1. SnHg$_{4}$Se$_{5}$ [I$\bar{4}$, #82]: PBEsol elastic Debye temperature 58.13 K
2. In$_{4}$AlP$_{4}$Sb [Imm2, #44]: PET-OMAD-S (machine-learned potential) elastic Debye temperature 271.7 K
3. Sc$_{2}$CuPdAl$_{2}$ [C2/m, #12]: PBEsol elastic Debye temperature 451.1 K
4. MgAg2SiS4 [P-42m]: PBEsol elastic Debye temperature 265.2 K
5. BaMoO$_{4}$ [Cmcm, #63]: LDA elastic Debye temperature 227.7 K; vs experiment: BaMoO4 (I41/a): Debye temperature = 295 K (calorimetric, relaxation calorimetry at very low temperatures)
6. Y$_{2}$Ni$_{4}$SnSi$_{3}$ [Amm2, #38]: PBEsol elastic Debye temperature 387.3 K
7. CaLa$_{2}$ZrO$_{6}$ [R3, #146]: PBEsol elastic Debye temperature 422.2 K
8. NbCu$_{3}$ [P4/mmm, #123]: BEEF-vdW elastic Debye temperature 335.2 K
9. BaGeF6 [R-3]: optPBE-vdW elastic Debye temperature 195.5 K
10. BaSrZn4 [Immm]: PBEsol elastic Debye temperature 180.3 K
11. Ag$_{2}$SeI$_{4}$ [I4/m, #87]: GFN1-xTB (tight binding) elastic Debye temperature 113.1 K
12. LaCu$_{2}$Ga [R$\bar{3}$m, #166]: PBEsol elastic Debye temperature 255.9 K
13. LiCaP [P6$_{3}$/mmc, #194]: PBEsol+D3 elastic Debye temperature 557.0 K
14. W2GaP [P4mm]: PBEsol elastic Debye temperature 440.3 K
15. LiZn$_{2}$GaS$_{4}$ [I$\bar{4}$2m, #121]: PBEsol elastic Debye temperature 345.8 K
16. PtPdCoNi [Imma, #74]: EAM (force field) elastic Debye temperature 303.1 K